Simulation summary

Formula	Symmetry	System	Method	Remark	Result	expt.
K2ScInO4	P-6m2	-	PBEsol	-	harmonic average of the effective mass of holes over crystal directions 1.238 m₀	-
θ-Al2Cu	I4/mcm	-	LDA	-	density of states N(E) averaged over approximately E_F ± 0.2 eV 0.336 states/eV per atom	-
C3H5N3O8	Cmc21	-	HSE06+D3(BJ)	-	V/N 10.4 Å³ per atom	volume = 10.48 Å³/atom (293 K, diffraction)
CoCu3Ni4	P4/mmm	-	SevenNet-l3i5 (machine-learned potential)	-	heat of formation 0.01 eV/atom	-
Sr2OPo	P4/nmm	-	mBJ	-	electron effective mass 0.39 m₀	-
La3YAl2O9	P3m1	-	PBEsol	-	V/N 13.3 Å³ per atom	-
LaSeCl	Pnma	-	HSE06	-	lattice parameter along the a axis 7.619 Å; cell length b 4.348 Å; unit-cell parameter c 9.109 Å; calculated density 5.576 g/cm³; mean nearest-neighbour distance 2.978 Å	a = 7.606, b = 4.335, c = 9.101 Å (on the paper's own axes)
K2HfTaO6	P4/mmm	-	vdW-DF-C09	-	heat of formation -2.93 eV/atom	-
Cs4Tl4Te4SeS	P-1	-0.75% biaxial strain in the (001) plane	r²SCAN	-	V/N 42.9 Å³ per atom	-
Ti3Te4	R-3	+2% biaxial strain in the (0001) plane, other dimensions held	r²SCAN	-	mean nearest-neighbour distance 2.721 Å; minimum first-shell distance around Te 2.716 Å; maximum distance from Te to its first-shell neighbors 2.896 Å	-
LiCa2RuO6	I4/m	-	r2SCAN+D3(BJ)-ATM	-	total magnetic moment per atom 0.10 μB/atom	-
Ni4BiSn2Sb	I4/mmm	-	r²SCAN	-	density of states N(E) averaged over approximately E_F ± 0.2 eV 0.632 states/eV per atom	-
TiAl3-type Pd3In	I4/mmm	-3% uniaxial strain along [100]	PBEsol	-	calculated E_gap 0.00 eV	-
half-Heusler TiNiGe	F-43m	-	SCAN	-	V/N 14.6 Å³ per atom	-
Hf2ZrSiO8	P-42m	-	r²SCAN	-	heat of formation -3.63 eV/atom	-
orthorhombic perovskite potassium metaniobate	-	at 7.5 GPa	r²SCAN	doubtful	harmonic average of the effective mass of holes over crystal directions 1.442 m₀	-